Nd2SnS5 (Pbam): calculated and measured properties

### Density
| source | value | notes |
|---|---|---|
| r²SCAN | 5.32 g/cm³ | calculated |
| GGA-PBE | 5.27 g/cm³ | calculated |
| expt. | 5.504 g/cm³ | orthorhombic, calculated from X-ray cell |

### Volume
| source | value | notes |
|---|---|---|
| r²SCAN | 22.12 Å³/atom | calculated |
| GGA-PBE | 22.36 Å³/atom | calculated |
| expt. | 21.40 Å³/atom | 293 K, diffraction |